When Ba3TiO5 in I4/mcm is calculated with GGA-PBE, the calculated band gap is 2.78 eV. When Li2Pt5Zn5 in Cmm2 (-0.5% biaxial strain in the (001) plane) is calculated with GGA-PBE, the density of states within about 0.4 eV of the Fermi level is 0.342 states/eV per atom. When MnSe in R-3m (+0.75% (0001) biaxial strain) is calculated with AM05+U, the magnetic moment is 0.00 μB per atom. We ran HSE on Sr2CdWO6 in Imm2 and found that its calculated band gap is 4.47 eV. When an ultrathin sheet of Bi4OSe5 is calculated with GGA-PBEsol, the mean distance to the nearest neighbour is 2.699 Å, the height between the outermost atoms is 7.160 Å, the lattice constant a is 4.008 Å, the lattice constant b is 6.949 Å and the mean distance from the O site to its 3 nearest neighbours is 2.322 Å. We ran DFT-LDA on BaAuTeF in P4/nmm and found that its electron effective mass is 0.35 electron masses. When ScGa2In3N6 in Cm is calculated with DFT-LDA, the calculated smallest direct gap is 0.948 eV. When KTlI2 in P4/mmm is calculated with MACE-MPA-0 (machine-learned potential), the shear modulus (Hill average) is 6.60 GPa, the Young's modulus (Hill average) is 17.11 GPa, the elastic constant C11 is 30.12 GPa, the elastic constant C12 is 6.14 GPa, the elastic constant C13 is 6.26 GPa and the elastic constant C33 is 28.85 GPa. We ran MACE-MPA-0 (machine-learned potential) on Ti2SSe2Te in P-3m1 (remark: doubtful: it includes the strain energy of another functional's geometry) and found that its formation energy is -0.93 eV per atom. When B4N3P in Pmm2 is calculated with PBE+D3(BJ) (remark: doubtful), the hole mass (harmonic mean over directions) is 0.448 m_e. We ran DFT-LDA on Sn2GePb5 in Pmm2 (+3% (001) biaxial strain) and found that its density of states within about 0.2 eV of the Fermi level is 0.232 states/eV per atom. We ran PBE+D3(BJ) on InAlS3 in Cm (-1% uniaxial strain along [010]) (remark: without LO-TO splitting) and found that its highest zone-center phonon is 417 cm⁻¹. We ran PET-MAD-S 1.6 (machine-learned potential) on Cs2TiWI6 in P-3m1 and found that its shear modulus (Hill average) is 10.84 GPa, its Young's modulus (Hill average) is 27.20 GPa, its elastic constant C11 is 23.88 GPa, its elastic constant C12 is 10.30 GPa, its elastic constant C13 is 13.26 GPa and its elastic constant C33 is 59.22 GPa. We ran GGA-PBE on Li3AuO in Pm-3m and found that its shear modulus (Hill average) is 32.91 GPa, its Young's modulus (Hill average) is 81.48 GPa, its elastic constant C11 is 82.47 GPa, its elastic constant C12 is 36.44 GPa and its elastic constant C44 is 41.83 GPa. We ran PET-OMat-S (machine-learned potential) on Mn9InGa2 in P-62m (-1% biaxial strain in the (0001) plane) and found that its volume is 12.5 Å³ per atom. We ran GFN1-xTB (tight binding) on Ga3AlN4 in Pmc2_1 (uniaxially strained by -3% along [100]) and found that its energy relative to the unstrained cell is 5.297 meV/atom and its uniaxial stress, positive in tension is -4.416 GPa. We ran GGA-PBE on Ge2TiSiN4 in I-4 and found that its density of states within about 0.2 eV of the Fermi level is 0.123 states/eV per atom. When LiF in Fm-3m is calculated with GGA-PBEsol, the volume is 8.0 Å³ per atom. In the lab, it shows a volume of 8.17 Å³/atom (diffraction). We ran GGA-PBE on Ni3Hg2Ga in P4/mmm (uniaxially strained by +1.5% along [110]) and found that its mean transverse strain is -0.557 %. We ran GGA-PBEsol on β-Co and found that its density is 9.447 g/cm³, its mean distance to the nearest neighbour is 2.447 Å, its lattice constant a is 3.460 Å and its mean distance from the Co site to its 12 nearest neighbours is 2.447 Å. Experiment gives it a density of 8.8 g/cm³ (fcc, 298 K) and a = 3.55 Å (β, fcc). When Ru2IrNiAl4 in R-3m is calculated with PET-OMat-S (machine-learned potential), the bulk modulus is 195 GPa. We ran GGA-PBEsol on MgZnO2 in P3m1 (+1.5% (0001) biaxial strain) and found that its strain normal to the (0001) plane is -1.907 %. When W2MoZrS8 in P-6m2 is calculated with rev-vdW-DF2, the density is 5.932 g/cm³, the mean distance to the nearest neighbour is 2.455 Å, the lattice constant a is 3.260 Å, the lattice constant c is 24.68 Å and the mean distance from the Zr site to its 6 nearest neighbours is 2.515 Å. We ran vdW-DF2 on AlNbO4 in P-4m2 (keeping the ScNbO4 lattice) (remark: doubtful) and found that its electron effective mass is 0.68 electron masses.